Calculated properties

Crystal & Space group & Method & Calculated widest gap near the Fermi level [eV] & Calculated gap between filled and empty levels [eV] & measured \\
\hline
InGaN2 & P3m1 & r2SCAN & 0.578 & 0.578 & In0.5Ga0.5N (alloy, wurtzite, P63mc): band gap = 1.75 eV (film, 295 K, optical absorption) \\